DFT results

Task: estimate the DD-RSH-CAM with spin-orbit coupling result for CdSe5Zn4 (No. 119).
Answer: offset of the lowest direct gap above the band gap calculated with DD-RSH-CAM 0.00 eV

Measurements on Ca3WO6 (P21/c) find a band gap of 3.6 eV (powder, diffuse reflectance).
Task: estimate the DD-RSH-CAM with spin-orbit coupling result for Ca3WO6 (tricalcium tungstate) (No. 14).
Answer: calculated bandgap 5.98 eV

Q: What does DFT-r2SCAN give for a (11-2) slab of O5ScTi2 (No. 15)?
A: The electron work function is 3.85 eV.

Q: What does r2SCAN+rVV10 give for Hg3SSe2 (No. 9)?
A: The B_0 is 56 GPa.